DFT (LDA) gives ZnAl3AsSe4 (P1) a calculated smallest direct gap of 2.092 eV.
DFT-HSE06 predicts that KAgC2N2 (R-3m, No. 166) (-3% uniaxial strain along [1-100], other dimensions held) has a calculated smallest direct gap of 4.670 eV.
DFT-HSE06 predicts that ordered Ge0.5Si3.5C (Cm, No. 8) (on the lattice of SnSi7C2) has a calculated smallest direct gap of 0.928 eV.
PBE0 gives Rb4K8SbAsBi2 (Imm2, No. 44) (at 4 GPa) a calculated smallest direct gap of 1.654 eV.
optPBE-vdW predicts that CaO (calcium oxide) has a calculated smallest direct gap of 4.088 eV. Measurements on it find a smallest direct gap of 6.88 eV (NaCl structure, 2 K, at X).
r²SCANh predicts that PbIn2SnO6 (R-3) (at 1.5 GPa) has a calculated smallest direct gap of 3.088 eV.
HSEsol gives Zn3Ga2Se6 (R3, No. 146) a calculated smallest direct gap of 2.116 eV.
DFT-PBEsol gives SrHfO3 (strontium hafnate) (I4/mcm, No. 140) (on the lattice of SrTiO3) a calculated smallest direct gap of 4.304 eV. As measured, SrHfO3 (Pnma) has a band gap of 6.1 eV (film, spectroscopic ellipsometry).